* Ga5N2As2Sb in R3m, (11-20) surface, 3.7 Å film: PBEsol theoretical smallest direct gap 1.701 eV
* SnTaO3 (tin tantalum oxide) in C2, (100) surface plane, film 10.3 angstroms in thickness: PBEsol theoretical smallest direct gap 0.801 eV
* ordered In0.5Al0.5S in C2, (100) surface plane, film 10.0 angstroms in thickness: optB88-vdW theoretical smallest direct gap 1.533 eV
* Zn6S5Te in C2, (100) surface, 17.4 Å film: HSE06 theoretical smallest direct gap 2.847 eV
* SnGeO3 in P21/c: HSEsol+SOC theoretical smallest direct gap 2.897 eV, harmonic average of the effective mass of holes over crystal directions 1.232 m_0
* alpha-dimagnesium tricarbide, (001) surface plane, film 3.7 angstroms in thickness: HSE06 theoretical smallest direct gap 2.252 eV
* CsHO in Pnma: WC theoretical smallest direct gap 3.587 eV
* Li2O, (311) film, about 14 Å thick, with Ag for the outermost Li: TM theoretical smallest direct gap 1.090 eV
* Ag2AlF5 (silver aluminum fluoride), (010)-cut slab, approximately 14 Å thick, indexed in the unit cell of the ordered structure: HSEsol theoretical smallest direct gap 2.707 eV
* Sn3Pt2S10 in C2/m, sheet, 2 layers: rVV10 theoretical smallest direct gap 1.335 eV
* cadmium carbodiimide (CdCN2) in I-42d, (110) surface plane, film 3.4 angstroms in thickness: HSE06 theoretical smallest direct gap 4.421 eV
* ScTeI in P3m1: HSE06+D3(BJ) theoretical smallest direct gap 2.691 eV
* NaTaN2 (sodium tantalum nitride) in I-42d: GW (G₀W₀@r2SCAN) theoretical smallest direct gap 3.920 eV
* silver thioaluminate (AgAlS2) in Pna21, (010) surface plane, film 7.9 angstroms in thickness: HISS theoretical smallest direct gap 3.802 eV [observed: bulk AgAlS2 (chalcopyrite, I-42d): band gap 3.13 eV]
* Ca2ZnO3 (calcium zinc oxide) in Cmc21: r²SCAN theoretical smallest direct gap 3.142 eV
* Ga3AlP3Sb in R3m, (11-20) surface plane, film 4.0 angstroms in thickness: r²SCAN theoretical smallest direct gap 2.171 eV
* MgZn2O3 in P-3m1, (11-20) surface, 9.0 Å film: HSE12 theoretical smallest direct gap 2.796 eV [observed: MgZn2O3 (alloy, P63mc): band gap 3.99 eV (film, optical transmission)]
* SiSn in C2, (100) surface, 13.2 Å film, hydrogen-capped: HSE06 theoretical smallest direct gap 1.617 eV
* Cs3Au2Br (cesium gold bromide) in P4/mmm, (110) surface plane, film 8.9 angstroms in thickness: HSE06 theoretical smallest direct gap 2.560 eV
* Mg2ZnO3 (magnesium zinc oxide), (001)-cut slab, ≈13-Å-thick layer, film plane {100} in the underlying cubic frame, outermost Zn exchanged for Cd: HSE06 theoretical smallest direct gap 2.736 eV
* Rb2ZrCl2I4 in C2/m, (001) surface plane, film 19.2 angstroms in thickness: HSE06 theoretical smallest direct gap 2.974 eV
* MgCuAs (magnesium copper arsenide), (11-20)-cut slab, slab thickness of about 8 Å, indexed in the ordered cell, Mg atoms nearest the surface replaced with Zn: HSEsol+SOC theoretical smallest direct gap 0.488 eV
* BaCuBiSe3 (barium copper bismuth selenide) in P21/m, (010) surface plane, film 8.3 angstroms in thickness: HSEsol theoretical smallest direct gap 1.833 eV
* SnZnS2 (tin zinc sulfide) in Cm: HSE06+D3 theoretical smallest direct gap 2.667 eV